According to DFT (PBEsol), hexagonal La2O3 (P-3m1) (-3% uniaxial strain along [11-20]) has a cell volume per atom of 15.9 Å³ per atom. As measured, unstrained La2O3 (Ia-3) has a volume of 18.62 Å³/atom (diffraction). At the r2SCAN meta-GGA level, AlGaPd (#216) shows a crystallographic density Dx of 6.564 g/cm^3, a mean NN distance of 2.555 Å, an a-axis lattice constant of 5.902 Å and a mean distance between the palladium site and the 8 closest atoms of 2.555 Å. At the DFT (PBEsol) level, Cd3MgS3Se (#156) (under biaxial strain of +2.4% in the (0001) plane, other dimensions fixed) (remark: without LO-TO splitting) shows a highest phonon wavenumber at q = 0 (without LO–TO splitting) of 299 cm⁻¹. According to SevenNet-0 (machine-learned potential), BaNiCu2 (R-3m) has a lowest zone-center optical phonon frequency (negative if imaginary) of 45.67 cm⁻¹. At the PET-OMat-S (machine-learned potential) level, Mg2Zn3SSe4 (R3m) shows a lowest zone-center optical phonon frequency (negative if imaginary) of 31.18 cm⁻¹, an average lattice thermal conductivity at 300 K of 9.909 W/mK, a κph(300 K) perpendicular to the c axis of 11.48 W/mK, a κph ∥ c at 300 K of 6.763 W/mK and an average lattice thermal conductivity of the isotopically pure crystal at 300 K of 10.34 W/mK. According to DFT (PBEsol), zinc blende MgSe ((110) biaxial strain, ε = -0.75%) (remark: without LO-TO splitting) has a highest phonon wavenumber at q = 0 (without LO–TO splitting) of 275 cm⁻¹. At the SOGGA level, CdMgO2 (#160) (remark: doubtful) shows an ε∞ (isotropic average) of 5.066 and a direction-averaged n(0) of 2.251. At the r2SCAN meta-GGA level, ZnGeSe3 (#148) shows a cell volume per atom of 23.4 Å³ per atom.